Simulation summary

Al4Ga3InLa2 [#38], [001] axis strained uniaxially by -1.6% by HSE12s => calculated band gap 0.00 eV
Ni2RbCs3O4 [#38] by DFT-PBEsol => effective mass of electrons 4.18 m_0
ordered Ga0.2Al0.8Sb [#82] by DFT-r2SCAN => orientationally averaged effective hole mass (harmonic average) 0.177 m_0
HfLaAs [#129] by PET-MAD-S 1.6 (machine-learned potential) => B_0 66 GPa
AgK3Rb2O2Te [#25] by AM05 (remark: doubtful) => orientationally averaged effective hole mass (harmonic average) 1.990 m_0
NbTlBa2O6 [#225] by DFT-r2SCAN => V/N 15.0 Å^3/atom
TiBaS3 [#167] by DFT-r2SCAN => V/N 22.4 Å^3/atom [observed: TiBaS3 (P63/mmc): volume = 22.92 Å³/atom (diffraction)]
TiBa2S2Se2 [#139] by DFT-HSE06 => calculated band gap 0.51 eV